Simulation summary

When monoclinic barium bismuth oxide [C2/m, No. 12] (+2% isotropic strain within the (001) plane) is calculated with r²SCAN, the strain energy per atom is 7.482 meV/atom and the half-trace of the in-plane stress tensor (compression negative) is 3.541 GPa.
We ran M06-SX on K4HClBr2 [P2/m, No. 10] (+2.25% biaxial strain parallel to (001), zero out-of-plane strain) and found that its calculated energy gap is 4.8 eV.
We ran GGA-PBEsol on Sc2Se2Te [Immm] and found that its lowest zone-center optical phonon frequency (negative if imaginary) is 48.09 1/cm.
We ran LDA on KBaSeCl [P4/mmm, No. 123] and found that its volume is 32 A^3/atom.
We ran r²SCAN on InGa2B2As5 [R3m] (at 1.5 GPa) and found that its volume is 20 A^3/atom.
We ran r2SCAN+SOC on HfNb4 [R-3m, No. 166] and found that its calculated energy gap is 0.0 eV.
As measured, GaAl3N4 (alloy, P63mc) has a band gap of 5.2 eV (film, doped, 295 K, photoluminescence). When GaAl3N4 [P-4m2, No. 115] is calculated with GW (G₀W₀@r2SCAN), the calculated smallest direct gap is 4.886 eV.
When Mo4S3SeTe4 [P3m1, No. 156] (+1.6% isotropic strain within the (0001) plane) is calculated with rVV10, the lowest zone-center optical phonon frequency (negative if imaginary) is 14.78 1/cm.